Computed values

[DFT (PBEsol)] orthorhombic BiTaO4 (space group Cmc2_1): E_f = -2.27 eV/atom
[MACE-MPA-0 (machine-learned potential)] RbK2ScCl6 (space group R-3), +1.5% uniaxial strain along [11-20]: cell volume per atom = 33.4 Å³/atom
[HSE03] tetragonal ScZr3Ge2 (space group P-4m2): electronic DOS in a window of about ±0.2 eV centered on the Fermi energy = 0.662 states/eV per atom
[DD-RSH-CAM] rhombohedral MgBi2HfO6 (space group R3), +3% shear strain between [11-20] and [0001]: computed minimum direct energy gap = 5.375 eV
[HLE17] rhombohedral ordered Mg0.25Cd0.75Te0.75Se0.25 (space group R3m): hole effective mass (harmonic mean over directions) = 0.363 m₀
[rVV10] monoclinic NbSn2PtTe8 (space group P2/m): B0 = 38 GPa
[r2SCAN+rVV10] monoclinic Ta4NiIr7 (space group C2/m): cell volume per atom = 14.9 Å³/atom
[DFT (PBEsol)] tetragonal MnOsAl (space group P4/nmm), +1% uniaxial strain along [100]: electronic DOS in a window of about ±0.2 eV centered on the Fermi energy = 0.884 states/eV per atom, E_strain = 0.903 meV per atom, uniaxial stress σ (positive in tension) = 2.520 GPa
[r2SCAN+rVV10] rhombohedral V2PdN (space group R3m): cell volume per atom = 11.4 Å³/atom
[SCC-DFTB (tight binding)] monoclinic Si (space group C2/m): cell volume per atom = 21.2 Å³/atom [observed: Si (Fd-3m): volume 20.02 Å³/atom (diffraction)]
[MACE-MPA-0 (machine-learned potential)] rhombohedral Pb2MgSnTe4 (space group R-3m): Voigt–Reuss–Hill shear modulus = 20.46 GPa, Young's modulus (Voigt–Reuss–Hill average) = 52.35 GPa, C11 = 62.73 GPa, C12 = 23.99 GPa, C13 = 30.22 GPa, C33 = 61.89 GPa
[HSE12s+SOC] tetragonal Ti2Ru3IrAl2 (space group P4/mmm): computed E_gap = 0.00 eV